DFT results

Formula & Space group & Case & Method & Remark & Result \\
\hline
orthorhombic InS & Pnnm & - & r2SCAN+rVV10 & - & compression modulus 34 GPa \\
O4RhSr2 & I4/mmm & - & r2SCAN & the magnetic order is undecided & total magnetic moment per atom 0.2 μB/atom \\
Cu3NbSe2Te2 & Cmm2 & - & HSE06+D3 & - & heat of formation -0.4 eV per atom \\
Cd16Zn8TeSe16S7 & Pm & - & HSEsol & - & theoretical energy gap 1.8 eV \\
ScAl7C32N16H32Br24 & C2 & - & r2SCAN+D4 & - & total magnetic moment per atom 0.0 μB/atom \\
Ba2Hf3O8 & C2/m & silver in an interstitial position & r2SCAN & - & Ag binding energy (one added atom) -3.61 eV; relaxation volume of one Ag interstitial 12.5 Å3; change in total magnetization of the cell upon insertion of one Ag atom 1 Bohr magnetons \\
CaCu3Sn4O12 & Im-3 & - & r2SCAN+U & - & theoretical smallest direct gap 2.21 eV \\
Sr3CoON2 & P4/mmm & - & r2SCAN & - & mass per unit volume 4.78 g/cm³; ΔE vs. competing phases 8 meV per atom; cohesive energy 4.55 eV per atom \\
Ho2WO6 & P2/c & - & r2SCAN & - & mass per unit volume 9.20 g/cm³; ΔE vs. competing phases -56 meV per atom \\
BiCu7O12 & Im-3 & (100) surface & RPBE & - & DFT-RPBE adsorption energy E_ads of O 2.59 eV; DFT-RPBE adsorption energy E_ads of Cl 0.19 eV; DFT-RPBE ΔΔE_ads(O − Cl) 2.40 eV \\
Ca8O40SiSn15 & Cm & - & HSE06 & - & heat of formation -2.0 eV per atom \\
BaCuScTe3 & Cmcm & - & r2SCAN & - & compression modulus 42 GPa \\
CaGa2Pd & Cmcm & - & r2SCAN+rVV10 & - & heat of formation -0.7 eV per atom \\
O60Ti23Zn12Zr & Cm & - & r2SCAN & - & mass per unit volume 3.81 g/cm³; ΔE vs. competing phases 125 meV per atom; cohesive energy 5.95 eV per atom \\
Au5In & R32 & - & the RPA on formation and cohesion (on r2SCAN's orbitals) & - & atomisation energy per atom within the random phase approximation (RPA) 3.26 eV per atom \\
Ag2CdSeSiTe3 & Cm & - & r2SCAN+rVV10 & - & compression modulus 47 GPa \\
Mg15S16Zn(1 0 0) & Im-3m & - & r2SCAN & - & surface energy per unit area 0.5 J/m^2 \\
Ba3I8Rb2 & C2/m & - & an estimate of Ce³⁺'s light (PBEsol ΔSCF and a learned potential's force constants, scaled to measurement) & - & estimated Ce³⁺ 5d–4f photoluminescence (PL) energy 3.12 eV \\
AuHf2N & P6_3/mmc & oxygen in an interstitial position & r2SCAN & - & O binding energy (one added atom) 3.19 eV; relaxation volume of one O interstitial 11.3 Å3; change in total magnetization of the cell upon insertion of one O atom 0.00 Bohr magnetons \\
Ni5GaAl2 & Cmmm & (110) surface, no spin & r2SCAN & - & electron work function 4.8 eV \\
Cd5STe4 & R3m & - & r2SCAN+rVV10 & - & heat of formation -0.5 eV per atom \\
SrGa2Br6 & R3 & - & r2SCAN & - & mass per unit volume 3.50 g/cm³; ΔE vs. competing phases 4 meV per atom; cohesive energy 3.11 eV per atom \\
In2MgSe4 & R-3m & - & rev-vdW-DF2 & - & atomic volume 28 Å^3/atom \\
Cu3FeP12Si8 & P1 & - & r2SCAN & - & total magnetic moment per atom 0.0 μB/atom \\